First-principles data

[DD-RSH-CAM] RbKH2I4 in I4, #79: computed band gap = 5.90 eV
[DFT-LDA] WSi2 in Pnma, #62, (001) plane strained biaxially by +0.8%: mean density of states in a window of roughly ±0.4 eV centred on EF = 0.103 states/eV per atom, E(ε) − E(0) = 2.472 meV/atom, mean in-plane stress (negative in compression) = 3.567 GPa
[non-SCC DFTB (tight binding)] keatite (SiO2) in P43212, +1.5% uniaxial strain along [001]: average volume per atom = 13.5 Å³/atom; vs observed: unstrained SiO2 (P43212): volume = 13.22 Å³/atom (293 K, diffraction)
[DFT (PBEsol)] PuNTe in P4/nmm: average volume per atom = 18.3 Å³/atom
[rVV10] CoPtBr6 in C2/m, #12, FM ordering: largest local magnetic moment (spin contribution) = 2.431 Bohr magnetons
[r²SCAN+D3(BJ)] C32H22CuN8O4S4 in P1, #1, under an applied pressure of 4 GPa: me* = 2.28 m0
[HSE06+D3] CTe2 in P42/mnm: hole conductivity effective mass (directional harmonic mean) = 0.662 m0
[DFT (r2SCAN)] LaScAl2O6 in P-3m1, #164, [11-20] axis strained uniaxially by +1%: average volume per atom = 11.9 Å³/atom
[hybrid DFT (HSE06)] SrScNi2Ga2 in P-3m1: enthalpy of formation = -0.51 eV atom⁻¹
[DFT (PBEsol)] FeNi2Se4 in C2/m, #12, uud state: a-axis lattice constant = 11.55 Å, b = 3.569 Å, unit-cell parameter c = 6.071 Å, mass density = 7.427 g cm⁻³, mean nearest-neighbour (NN) spacing = 2.367 Å
[r²SCAN+D3(BJ)] TiPt2S3Se3 in P3m1, #156: C33 = 29.91 GPa, C44 = 19.16 GPa, Voigt-Reuss-Hill Poisson ratio ν_VRH = 0.224
[hybrid DFT (HSE06)] NaMoIn2F6 in P4/mmm, #123, P4/mmm ordering, 67% unlike pairs: mass density = 4.645 g cm⁻³, mean nearest-neighbour (NN) spacing = 2.269 Å